PBEsol predicts that Sc$_4$SiGeO$_{10}$ [I$\bar{4}$m2] has a cell volume per atom of 12.7 A^3/atom.

r²SCAN gives SrSnH$_6$ [R$\bar{3}$] a cell volume per atom of 11.4 A^3/atom.

PBEsol predicts that Sc$_5$As$_4$Se [I4/m] has a cell volume per atom of 19.8 A^3/atom.

PBEsol gives palladium monotelluride [R3m] a cell volume per atom of 22.0 A^3/atom. Experiment gives PdTe (P63/mmc) a volume of 21.17 Å³/atom (diffraction).

PBEsol predicts that Ir$_2$PdSn$_4$ [R$\bar{3}$m] has a cell volume per atom of 20.3 A^3/atom.

r²SCAN+D3(BJ)-ATM gives PdBr$_3$ [C2/m] a cell volume per atom of 26.7 A^3/atom.

PBEsol gives Sr$_2$OTe [Cmcm] a cell volume per atom of 27.7 A^3/atom.

PET-MAD-S 1.6 (machine-learned potential) predicts that La$_2$Ta$_4$SiGe$_3$C$_2$ [I4mm] has a cell volume per atom of 17.8 A^3/atom.

HSE06 predicts that BeTlBr$_3$ [C2/m] has a cell volume per atom of 32.2 A^3/atom.

r²SCAN gives Co$_8$NiPt$_2$ [Cm] a cell volume per atom of 11.7 A^3/atom.

r²SCAN predicts that Cs$_2$K$_2$HgSb$_2$ [R$\bar{3}$m] has a cell volume per atom of 50.5 A^3/atom.

r²SCAN predicts that vanadium(IV) sulfide [P4$_2$/mnm] has a cell volume per atom of 17.3 A^3/atom.